DFT results

r²SCAN run on hexagonal close-packed Y finished: volume = 33.5 Å^3/atom; vs observed: volume 33.18 Å³/atom (diffraction)
MACE-MPA-0+D3(BJ) (machine-learned potential) run on rutile HfO2 finished: volume = 12.6 Å^3/atom; vs observed: HfO2 (P21/c): volume 11.53 Å³/atom (diffraction)
PET-OMat-S+D3(BJ) (machine-learned potential) run on WMo2Se6 in No. 8 finished: volume = 19.8 Å^3/atom
PET-OMat-S (machine-learned potential) run on α′-Ag3In in No. 221 finished: volume = 19.0 Å^3/atom; vs observed: volume 17.79 Å³/atom (diffraction)
PBE run on LaY in No. 166 finished: volume = 34.5 Å^3/atom
PBE run on Li4ZrPbO6 in No. 5 finished: volume = 10.7 Å^3/atom
PET-OMAD-S+D3(BJ) (machine-learned potential) run on HfSiC2 in No. 156 finished: volume = 12.8 Å^3/atom
PBE run on PbSiGe2 in No. 115 finished: volume = 27.0 Å^3/atom
PBE run on WN2 in P63/mmc finished: volume = 9.7 Å^3/atom; vs observed: WN2 (R-3m): volume 13.18 Å³/atom (diffraction)
PBE run on Ba2LaNbO6 in C2/m finished: volume = 16.5 Å^3/atom; vs observed: volume 16.10 Å³/atom (diffraction)
PET-OMAD-S (machine-learned potential) run on Si3GeC4 in P-43m finished: volume = 10.7 Å^3/atom
PET-OMat-S (machine-learned potential) run on monoclinic CoGe finished: volume = 13.4 Å^3/atom
rev-vdW-DF2 run on sudovikovite (PtSe2) finished: volume = 20.6 Å^3/atom; vs observed: volume 20.18 Å³/atom (diffraction)
PBEsol run on NaLiO in Pnma finished: volume = 9.9 Å^3/atom
revPBE+D3(BJ) run on 2H-SnS2 in P-3m1 finished: volume = 21.5 Å^3/atom
PBE run on ZnSnO3 in No. 12 finished: volume = 12.8 Å^3/atom
LDA run on cubic GaP finished: volume = 20.1 Å^3/atom; vs observed: volume 20.24 Å³/atom (diffraction)
MACE-MPA-0 (machine-learned potential) run on Fe6ZnHgC2 in Fm-3m finished: volume = 11.3 Å^3/atom
PET-MAD-S 1.6 (machine-learned potential) run on Sr2LaIn in No. 225 finished: volume = 36.2 Å^3/atom
r²SCAN run on In2Ga2AlSb5 in No. 20 finished: volume = 31.5 Å^3/atom
LDA run on ordered Ge0.75Si0.25 in No. 8 finished: volume = 21.5 Å^3/atom
LDA run on ordered InP0.5Sb0.5 in No. 160 finished: volume = 29.4 Å^3/atom
PBEsol run on ordered Si0.75Ge0.25 in No. 115 finished: volume = 20.6 Å^3/atom
rigid-ion Morse (force field) run on SnGe2SiO8 in No. 6 finished: volume = 9.7 Å^3/atom